Calculated properties

compound	symmetry	case	theory	remark	result	experiment
Cr₂Y₂O₇	No. 88	-	r²SCAN+U	-	modulus of elasticity in shear 99.3 GPa; Young's modulus 257 GPa; Poisson ratio 0.29; D_calc 5.32 g/cc; inverse volume compressibility 209 GPa; universal anisotropy index (5G_V/GR + KV/KR − 6) 0.07	-
K2NiF4-type FeSr₂O₄	-	-	r²SCAN+U	-	volume magnetization μ0M 0.50 T; P(EF) 100 %	-
Zn₅La₆Ca	No. 65	-	r2SCAN	-	zz component of the Ca electric-field-gradient tensor in its principal axis system 0.85 ×10²¹ V/m²; ηQ(Ca) 0.39; Ca NQCC (absolute value) 0.837 MHz; frequency of the uppermost Ca NQR line 0.177 MHz	-
Fe₃Ba₃N₅	No. 2	-	r2SCAN	-	Ba 5d partial density of states at the Fermi level per eV per Ba atom 0.070; Fe 3d partial density of states at the Fermi level per eV per Fe atom 0.31; N 2p partial density of states at the Fermi level per eV per N atom 0.17	-
CuSb₂F₈	No. 12	-	r²SCAN+rVV10	-	enthalpy of formation -2.26 eV/atom	-
ZnFeF5·2H2O	Imma	-	r²SCAN+U shifted to the HSE06 gap	-	static refractive index n(0) 1.50; high-frequency dielectric constant 2.25; n(589 nm) 1.51; birefringence Δn at long wavelengths 0.025; optical birefringence at 589 nm 0.023; Abbe coefficient 48	-
ZnAgY	No. 194	-	r2SCAN	-	imaginary part of the interband dielectric function at 3 eV 5.0; imaginary part of the interband dielectric function at 5 eV 5.4	-
C₄H₄Li₂O₆	No. 20	-	r²SCAN+rVV10	-	C11 87.4 GPa; C12 38.5 GPa; C13 26.9 GPa; C22 53.4 GPa; C23 18.4 GPa; C33 34.8 GPa	-
ScTmLi₂Se₄	No. 10	-	r2SCAN	-	zz component of the Sc electric-field-gradient tensor in its principal axis system -0.21 ×10²¹ V/m²; ηQ(Sc) 0.77; Sc NQCC (absolute value) 1.13 MHz; frequency of the uppermost Sc NQR line 0.226 MHz	-
Sc3TaRh4	P4/mmm	-	r2SCAN	-	width of the hyperbolic region 0.00 eV; mean imaginary dielectric constant ε₂ due to interband transitions at wavelengths of 800 to 2500 nm 40	-
CaFeVP₄O₁₄	No. 1	-	HSE06	-	theoretical smallest valence-to-conduction band separation at the same k-point 2.61 eV	-
(C₂H₁₀N₂)(C₄H₂O₄)	No. 2	-	r²SCAN+rVV10	-	conduction-band density-of-states effective mass 3.5 m0; conduction band effective density of states Nc at room temperature 1.6e+20 cm⁻³; energy separation to the next conduction band 2.98 eV; effective mass of holes 9.4 m0; hole density-of-states effective mass 14 m0; VB effective density of states at room temperature 1.3e+21 cm⁻³	-
AlMo₄	No. 87	-	r2SCAN	-	C11 384 GPa; C12 144 GPa; C13 165 GPa; C33 387 GPa; C44 124 GPa; C66 99.2 GPa	-
Fe₃TiP₆O₂₄	No. 146	-	r²SCAN+U	-	Drude plasma frequency 0.32 eV; root mean square (RMS) electron velocity on the Fermi surface 0.54 ×10⁵ m/s; ρλ 283 ×10⁻¹⁶ Ω m²; plasma frequency along the direction where it is lowest 0.22 eV; maximum plasma frequency 0.36 eV; ρλ product along the best axis 232 ×10⁻¹⁶ Ω m²	-
TiMnSi	P-62m	-	r2SCAN	-	bulk modulus 124 GPa	-
SmScSe3	Cmcm	-	HSE06	4f levels left out	theoretical band-gap energy 0.86 eV	-
BiGaCsH	No. 156	-	r²SCAN+rVV10	-	energy above the ground-state hull 0.0 meV/atom; crystal binding energy relative to isolated atoms 2.54 eV/atom; D_calc 5.85 g/cc; E_form (SOC) -0.351 eV/atom	-
ThBaCs₂S₄	No. 10	-	r²SCAN+rVV10	-	Cs 5p orbital occupancy per atom 6.0; occupied Cs 5p band center relative to the valence band maximum -7.86 eV; Ba 5p orbital occupancy per atom 6.0; occupied Ba 5p band center relative to the valence band maximum -11.44 eV; Th 6d orbital occupancy per atom 2.2; Th 5f orbital occupancy per atom 0.6	-
V3O4F2	C2/m	-	HSE06	-	theoretical smallest valence-to-conduction band separation at the same k-point 2.00 eV	-
GaIn₄Mg	No. 12	-	r2SCAN	-	CIELAB lightness L* 96; CIELAB a* 0.00; b* 0.00; CIELAB chroma 0.00	-
Au₇Pd₃	No. 12	-	r2SCAN	-	imaginary part of the interband dielectric function at 3 eV 11; imaginary part of the interband dielectric function at 5 eV 5.0	-
LaRh5SbP2	P4/mmm	-	r2SCAN	-	enthalpy of formation -0.87 eV/atom	-
C20H12N2O4Pb	P-1	-	r²SCAN+rVV10	-	C44 4.2 GPa; C55 3.0 GPa; C66 10.5 GPa; C14 0.0 GPa; C15 1.3 GPa; C16 1.1 GPa	-
CoZrMg₂	No. 99	-	r2SCAN	-	zz component of the Zr electric-field-gradient tensor in its principal axis system -1.87 ×10²¹ V/m²; ηQ(Zr) 0.93; Zr NQCC (absolute value) 7.97 MHz; frequency of the uppermost Zr NQR line 2.13 MHz; zz component of the Co electric-field-gradient tensor in its principal axis system -1.29 ×10²¹ V/m²; ηQ(Co) 0.94	-
BaMoO4	P21/m	-	r2SCAN	-	volume per atom 17.2 Å³ per atom	BaMoO4 (I41/a): volume 16.67 Å³/atom (298 K, diffraction)
PaBi₂Na₂Se₆	No. 12	-	r²SCAN+rVV10	-	volume magnetization μ0M 0.037 T	-
SnMoHf₂	No. 123	-	r2SCAN	-	imaginary part of the interband dielectric function at 0.5 eV 33; imaginary part of the interband dielectric function at 0.75 eV 27; imaginary part of the interband dielectric function at 1 eV 25; imaginary part of the interband dielectric function at 1.25 eV 24; imaginary part of the interband dielectric function at 1.5 eV 26; imaginary part of the interband dielectric function at 2 eV 23	-
PbMgLi₂	No. 225	-	r2SCAN	-	unscreened free-carrier plasma energy ħω_p 4.95 eV; lowest plasmon energy 1.15 eV; width of the transparent window on the high-energy side of the plasmon 0.00 eV; solar absorptance αs (opaque) 40 %; visible light transmission (VLT) through a 10 nm film 6 %; mean imaginary dielectric constant ε₂ due to interband transitions at wavelengths of 800 to 2500 nm 4.8	-
FeCl₄	No. 65	-	r²SCAN+U+rVV10	-	DOS at the Fermi level 0.42 per eV per atom	-
Sc₂Gd₂BaO₇	No. 136	-	r2SCAN	-	in-plane (ab) electron effective mass 0.71 m0; electron effective mass along c 28 m0	-
Ti8AlSn2	C2/m	119Sn Mössbauer spectrum	r2SCAN	-	Sn Mössbauer isomer shift with respect to CaSnO₃ or SnO₂ 1.66 mm/s; Mössbauer quadrupole splitting of tin -0.63 mm/s; zz component of the Sn electric-field-gradient tensor in its principal axis system 7.58 ×10²¹ V/m²; ηQ(Sn) 0.13	-
GaRuTa₆	No. 200	-	r2SCAN	-	real part of the relative permittivity at 633 nm -11; imaginary part of the dielectric function at 633 nm 41	-